First-principles data

[PBEsol+U] nickel dibromide (NiBr₂), 2D slab: maximum local spin moment = 1.592 μ_B
[DFT-LDA] ordered Na₀.₅Li₀.₅FeF₃ in Amm2, +2% uniaxial strain along [001], other dimensions held: maximum local spin moment = 3.641 μ_B
[PBE+U] Ba₂NiO₃F in P4/nmm: maximum local spin moment = 1.540 μ_B
[DFT-LDA] FeCo₂NiB₄ in Pm, at 16 GPa: maximum local spin moment = 0.000 μ_B
[PBEsol+U] SrCrO₂ in P4/mmm: maximum local spin moment = 3.550 μ_B
[DFT-LDA] ordered Ba₀.₅Ca₀.₅VO₃ in P6̄m2: maximum local spin moment = 0.225 μ_B
[PBE+U] GdAl₃B₃ in P6₃/mmc: maximum local spin moment = 6.900 μ_B
[r²SCAN] lithium nickel borate (LiNiBO₃) in Cc: maximum local spin moment = 1.690 μ_B
[PBE+U] LiPbCrF₆ in P3̄1c: maximum local spin moment = 2.910 μ_B
[GGA-PBE] PbRuSe₄ in Cmmm (remark: doubtful): maximum local spin moment = 0.410 μ_B
[PBE+U] SrFe₂Ta₂O₉ in Cmc2₁: maximum local spin moment = 4.200 μ_B
[r²SCAN] BaFe₂Mn₂O₈ in R3̄: maximum local spin moment = 3.890 μ_B
[DFT-LDA] cubic CaVO3 in Pm-3m, at 12 GPa (remark: doubtful): maximum local spin moment = 0.192 μ_B
[GGA-PBE] NiSnO₂Cl₂, 2D slab, +0.75% uniaxial strain along a shortest lattice vector: maximum local spin moment = 1.549 μ_B, E_strained − E_unstrained = 0.425 meV per atom, in-plane uniaxial stress (+ tensile, − compressive) = 0.763 N/m
[GGA-PBEsol] Ni₄TiSiO₈ in F4̄3m, -0.8% uniaxial strain along [001]: maximum local spin moment = 1.512 μ_B, E_strained − E_unstrained = 0.364 meV per atom, stress along the uniaxial loading direction (positive for tension) = -1.602 GPa
[PW91] monoclinic Li₂MnO₃ (remark: not the ground state): maximum local spin moment = 2.692 μ_B; vs expt.: ordered moment = 2.29 μB (monoclinic layered honeycomb, single crystal, for Mn, 10 K, single-crystal neutron diffraction)
[DFT-LDA] ordered Ba₀.₅Sr₀.₅MnO₃ in P6̄m2 (remark: not the ground state): maximum local spin moment = 2.349 μ_B
[r²SCAN] Na₂Mn₃TaO₈ in P6₃mc: maximum local spin moment = 3.810 μ_B
[PBE+U] M'-gadolinium tantalate: maximum local spin moment = 6.839 μ_B
[r²SCAN] Ba₂TiVS₆ in P3̄m1, -1% biaxial strain in the (0001) plane: maximum local spin moment = 0.602 μ_B
[PBEsol+U] BaCoSO in Cmcm, +1% biaxial strain in the (100) plane: maximum local spin moment = 2.617 μ_B; vs expt.: unstrained BaCoSO (orthorhombic, BaZnSO type, Cmcm): ordered moment = 2.75 μB (for Co, neutron powder diffraction)
[PBE+U] Ba₂Sr₂Mn₃F₁₄ in P6̄2m: maximum local spin moment = 4.670 μ_B
[PBE+U] Ni₂AlAsO₆ in Cmcm: maximum local spin moment = 1.800 μ_B
[PBE+U] Eu₂IrGa₃ in P6₃/mmc: maximum local spin moment = 6.740 μ_B
[GGA-PBE] H₂PbNi₂As₂O₁₀ in C2/m (remark: not the ground state): maximum local spin moment = 0.778 μ_B
[GGA-PBEsol] VCrCl6, sheet, +0.75% biaxial strain in its plane: maximum local spin moment = 2.867 μ_B, E_strained − E_unstrained = 0.364 meV per atom, avg. in-plane σ2D (tension > 0) = 0.316 N/m
[GGA-PBE] Eu₂SrPBi in P4/mmm, on the lattice of Ba2SrPBi: maximum local spin moment = 6.643 μ_B
[HSE] VSnS₄ in C2/m: maximum local spin moment = 1.187 μ_B
[HSE] CuZn2As2O8 in P-1: maximum local spin moment = 0.740 μ_B
[r2SCAN+rVV10] cobalt difluoride (CoF₂) in P4₂/mnm, +0.8% biaxial strain in the (001) plane: maximum local spin moment = 2.616 μ_B, E_strained − E_unstrained = 0.688 meV per atom, mean biaxial stress (tension positive) = 1.197 GPa; vs expt.: unstrained CoF2 (P42/mnm): ordered moment = 2.57 μB (for Co, at a low temperature)
[GGA-PBEsol] dichromium trisulfide (Cr₂S₃) in R3̄, on the lattice of Cr2Se3: maximum local spin moment = 2.601 μ_B; vs expt.: unstrained Cr2S3 (β, R-3): ordered moment = 1.82 μB (for Cr, 4.2 K, Cr III site)
[r²SCAN] SrFe₂B₂O₆ in I4/mcm: maximum local spin moment = 3.660 μ_B